{"compound": "orthorhombic La2ZnCdSi2", "space_group": "Imm2", "system": "1 + 1 superlattice", "method": "PET-MAD-S 1.6 (machine-learned potential)", "Debye temperature from elastic constants [K]": 279.9}
{"compound": "monoclinic BaSrO8", "space_group": "P2/m", "system": "2 + 2 superlattice", "method": "PBEsol", "remark": "doubtful: the cells may differ in a second way, such as a distortion that only some of them made, so their differences needn't come from the stated change", "formation enthalpy [eV/atom]": -1.10}
{"compound": "KInAs", "space_group": "C2/m", "method": "HSE06", "calculated density [g/cm^3]": 4.041, "average nearest-neighbor distance [Å]": 2.920, "lattice parameter along the a axis [Å]": 11.15, "b-axis lattice constant [Å]": 4.344, "c lattice constant [Å]": 7.902, "β angle of the conventional unit cell [deg]": 100.7}
{"compound": "trigonal silver thioaluminate (AgAlS2)", "space_group": "P3m1", "method": "HSE06", "volume [A^3/atom]": 18.4, "observed": "volume = 18.14 Å³/atom (diffraction)"}
{"compound": "trigonal CuPdAu2Ni2Sn4", "space_group": "P3m1", "system": "1 + 1 superlattice", "method": "r2SCAN", "formation enthalpy [eV/atom]": -0.14}
{"compound": "TiNbPt2Si2", "space_group": "Pmc21", "system": "1 + 1 superlattice", "method": "WC", "remark": "doubtful: the average over energy may be far from the value at the Fermi level itself, and can even change the other way", "density of states within about 0.4 eV of the Fermi energy [states/eV per atom]": 0.550}
{"compound": "ScNi4Zn", "space_group": "F-43m", "method": "PBEsol", "volume [A^3/atom]": 12.3}
{"compound": "A15 V3Ir", "space_group": "Pm-3n", "method": "MACE-MPA-0 (machine-learned potential)", "volume [A^3/atom]": 13.4, "observed": "volume = 13.70 Å³/atom (diffraction)"}
{"compound": "hexagonal KInO2", "space_group": "P6_3/mmc", "method": "mBJ", "remark": "doubtful", "harmonic average of the effective mass of holes over crystal directions [m0]": 2.250}
{"compound": "SiGe", "space_group": "P21", "system": "4 + 4 superlattice", "method": "HSE06", "median energy of optical excitations [eV]": 3.366}
{"compound": "tetragonal Pt4CoNi", "space_group": "P4/nmm", "method": "PBEsol", "volume [A^3/atom]": 13.6}
{"compound": "trigonal Ag2AlGaS4", "space_group": "P3m1", "system": "2 + 2 superlattice", "method": "PET-OMat-S (machine-learned potential)", "formation enthalpy [eV/atom]": -0.53}
{"compound": "tetragonal Bi2TaVO8", "space_group": "I-4m2", "system": "1 + 1 superlattice", "method": "PBEsol", "remark": "doubtful", "conduction-band effective mass [m0]": 2.08}
{"compound": "monoclinic AuSF", "space_group": "C2/m", "method": "SCAN+rVV10", "density of states within about 0.4 eV of the Fermi energy [states/eV per atom]": 0.515}
{"compound": "hexagonal ZnWN2", "space_group": "P6_3mc", "method": "WC", "density of states within about 0.4 eV of the Fermi energy [states/eV per atom]": 0.051}
{"compound": "tetragonal SrCaMg4In2O2", "space_group": "P4/mmm", "system": "2 + 2 superlattice", "method": "PBEsol", "formation enthalpy [eV/atom]": -1.09}
{"compound": "tetragonal PtMn2Ni2", "space_group": "P4/m", "system": "1 + 1 superlattice", "method": "MS-B86bl", "magnetic moment [Bohr magnetons per atom]": 1.78}
{"compound": "monoclinic Ta5Nb5Ru2", "space_group": "P2/m", "system": "1 + 1 superlattice", "method": "r2SCAN", "formation enthalpy [eV/atom]": -0.21}
{"compound": "hexagonal YAgO2", "space_group": "P6_3/mmc", "method": "DD-r²SCANH", "theoretical bandgap energy [eV]": 4.41}
{"compound": "hexagonal chromium monocarbide (CrC)", "space_group": "P6_3/mmc", "method": "PBEsol", "remark": "doubtful: two programs disagree under PBEsol", "k (589 nm)": 3.214}
{"compound": "tetragonal MnFeCoGa", "space_group": "I-4m2", "system": "3 + 3 superlattice", "method": "r2SCAN", "magnetic moment [Bohr magnetons per atom]": 1.86, "observed": "MnFeCoGa (F-43m): saturation moment per atom = 0.8 μB (5 K, SQUID magnetometry)"}
{"compound": "tetragonal TiAuGeSi", "space_group": "P4/nmm", "method": "MN15-L", "density of states within about 0.4 eV of the Fermi energy [states/eV per atom]": 0.452}
{"compound": "tetragonal Co3Pt", "space_group": "P4/mmm", "method": "r2SCAN", "density of states within about 0.4 eV of the Fermi energy [states/eV per atom]": 0.845, "near-EF spin polarization [%]": -67.59, "largest single-site spin moment (m_max) [μB]": 2.101}
{"compound": "hexagonal HfZrCSe", "space_group": "P-6m2", "method": "WC", "density of states within about 0.4 eV of the Fermi energy [states/eV per atom]": 0.222}
{"compound": "tetragonal LaTa2Sn2", "space_group": "I4/mmm", "method": "SevenNet-l3i5 (machine-learned potential)", "volume [A^3/atom]": 24.1}
{"compound": "monoclinic Cr2TiTe2Se2", "space_group": "Cm", "system": "1 + 1 superlattice", "method": "vdW-DF2", "density of states within about 0.4 eV of the Fermi energy [states/eV per atom]": 0.539, "near-EF spin polarization [%]": 38.94, "largest single-site spin moment (m_max) [μB]": 3.273}
{"compound": "orthorhombic CaIrPtSiGe", "space_group": "Pmm2", "system": "1 + 1 superlattice", "method": "r²SCAN+SOC", "remark": "doubtful: it includes the strain energy of another functional's geometry", "formation enthalpy [eV/atom]": -0.89}
{"compound": "cubic TaCo2", "space_group": "Fd-3m", "method": "r2SCAN", "remark": "doubtful", "formation enthalpy [eV/atom]": -0.12}
{"compound": "hcp Nb", "space_group": "P63/mmc", "method": "PET-MAD-S 1.6 (machine-learned potential)", "volume [A^3/atom]": 18.7, "observed": "Nb (Im-3m): volume = 18.56 Å³/atom (diffraction)"}
{"compound": "orthorhombic MoPdPt", "space_group": "Cmme", "system": "2 + 2 superlattice", "method": "SevenNet-l3i5 (machine-learned potential)", "volume [A^3/atom]": 15.5}
{"compound": "orthorhombic Zn3Ir3Co2", "space_group": "Pmmm", "system": "1 + 1 superlattice", "method": "PBEsol", "calculated density [g/cm^3]": 14.39, "average nearest-neighbor distance [Å]": 2.598, "lattice parameter along the a axis [Å]": 3.581, "b-axis lattice constant [Å]": 3.778, "c lattice constant [Å]": 7.595, "mean bond length at the Ir site for 12-fold coordination [Å]": 2.633}
{"compound": "Ti5V", "space_group": "P-62m", "method": "optB88-vdW", "theoretical bandgap energy [eV]": 0.00}